First-principles data

HSE06+D3(BJ)-ATM predicts that gamma-InSe (uniaxial strain ε = -1.6% along [112̄0]) (remark: doubtful: the step to a band edge, which was taken from another method's bands, may not hold here) has a theoretical minimum direct band gap of 0.963 eV. Measurements on unstrained InSe (rhombohedral, R3m) find a smallest direct gap of 1.35 eV.
revPBE predicts that chalcopyrite MgSiN₂ (uniaxial strain ε = +0.5% along [001]) has a volume per atom of 11 Å³/atom.
rev-vdW-DF2 predicts that Ge₄SSe₃ (space group Pm) (-2% (001) biaxial strain) has a longest center-to-vertex distance in the Ge coordination polyhedron of 2.611 Å and a (001) out-of-plane strain of 0.626 %.
DFT-LDA gives C (space group Fd3̄m) (P = 9 GPa) a volume per atom of 5 Å³/atom. Experiment gives C (Fd-3m) at ambient pressure a volume of 5.67 Å³/atom (diffraction).
LDA (VWN) gives PtCu3 (space group Pm-3m) (remark: doubtful) a mean Fermi speed of 5.863 10⁵ m/s.
DFT-LDA predicts that Ru₂TiAl₃ (space group Pmmm) has a density of electronic states g(E) within roughly 0.4 eV on either side of the Fermi level of 0.555 states/eV per atom.
GGA-PBEsol gives ScAlN₂ (space group Cm) (using the InAlN₂ cell parameters) a static k value of 12.
PET-OMat-S (machine-learned potential) predicts that FeCo3 (space group P4/mmm) has a volume per atom of 11 Å³/atom.
GFN1-xTB (tight binding) gives 27R-SiC (uniaxial strain ε = -1.6% along [11̄00]) an electron band mass of 0.57 m_0. Experimentally, unstrained SiC (α, wurtzite, P63mc) has an electron mass of 0.6 m_e.
r²SCAN gives 4H-Ge a volume per atom of 23 Å³/atom. When Ge (Fd-3m) is measured, the volume is 22.63 Å³/atom (diffraction).
SevenNet-0 (machine-learned potential) gives LaY₄As₅ (space group R3̄m) a formation energy from the elements of -1.6 eV per atom.
rev-vdW-DF2 predicts that WTaSe₃Te (space group P3m1) has a density of electronic states g(E) within roughly 0.2 eV on either side of the Fermi level of 0.569 states/eV per atom.
SevenNet-l3i5 (machine-learned potential) gives Na₂ZnO₂ (space group P2₁/c) a formation energy from the elements of -1.4 eV per atom. Experiment gives Na2ZnO2 (phase not stated) a formation enthalpy of -188 kcal/mol (298 K).
HSEsol gives a sheet of GeO a theoretical minimum direct band gap of 3.259 eV.
PET-OMAD-S (machine-learned potential) predicts that PbGe (space group F4̄3m) (uniaxial strain ε = +1.6% along [111]) has a volume per atom of 32 Å³/atom.
DFT-LDA predicts that Pb₆S₃Se₂Te (space group P2/m) (remark: doubtful: it includes the strain energy of another functional's geometry) has a formation energy from the elements of -0.5 eV per atom.
GGA-PBE gives PrPtSn (space group P6̄2m) a theoretical band-gap energy of 0.0 eV.
GGA-PBE gives wurtzite BN an isotropic shear modulus μ (Hill approximation) of 383.1 GPa, a Young's modulus (Voigt–Reuss–Hill average) of 856.5 GPa, a C11 of 926.7 GPa, a C12 of 129.3 GPa and a C13 of 58.45 GPa. Experimentally, BN (cubic, F-43m) has a shear modulus of 409 GPa (isotropic average). Experimentally, BN (hexagonal, P63/mmc) has a Young's modulus of 85.495 GPa (ceramic, 298 K, hot-pressed, parallel to pressing).
GGA-PBE predicts that Al₄P₂AsSb (space group Cm) (uniaxial strain ε = -3% along [010]) has a volume per atom of 23 Å³/atom.
revPBE+D3(BJ) gives AlBN₂ (space group P3̄m1) (P = 4.5 GPa) a harmonic average of the effective mass of holes over crystal directions of 2.255 m_0.
GW (G0W0 from PBE) predicts that Hf3SiO8 (space group Immm) (-2.25% biaxial strain in the (100) plane) has a theoretical band-gap energy of 4.4 eV.
GGA-PBE predicts that Hf2ZrTiO8 (space group C222) (+2.4% biaxial strain in the (001) plane) has a strain energy of 8.582 meV atom⁻¹ and an average in-plane normal stress (+ tensile, − compressive) of 4.209 GPa.
DFT-LDA gives Li₂TaSbO₆ (space group R3) (+1% (0001) biaxial strain) a unit-cell parameter a of 5.134 Å, a unit cell dimension c of 13.52 Å, a density ρ of 6.661 g/cm^3, an avg. NN distance rNN of 1.960 Å, a min. Sb–1NN distance of 1.961 Å and a longest center-to-vertex distance in the Sb coordination polyhedron of 2.001 Å.
GGA-PBE predicts that SnSiGe₂ (space group P3m1) (+1% (0001) biaxial strain) has a density of states at the Fermi energy of 0.059 states/eV per atom, a strain energy of 2.085 meV atom⁻¹ and an average in-plane normal stress (+ tensile, − compressive) of 1.310 GPa.